Benchmark for ScFeGe (P-62m)

### Lattice constant a
| source | value | notes |
|---|---|---|
| PBEsol | 6.378 Å | calculated |
| PBE | 6.482 Å | calculated |
| LDA | 6.571 Å | calculated |
| expt. | 6.541 Å | hexagonal Fe2P-type, single crystal, powder X-ray diffraction |
| expt. | 6.532 Å | 2 K, neutron powder diffraction |
| expt. | 6.547 Å | - |

### Lattice constant c
| source | value | notes |
|---|---|---|
| LDA | 3.446 Å | calculated |
| PBEsol | 3.898 Å | calculated |
| PBE | 3.966 Å | calculated |
| expt. | 3.895 Å | - |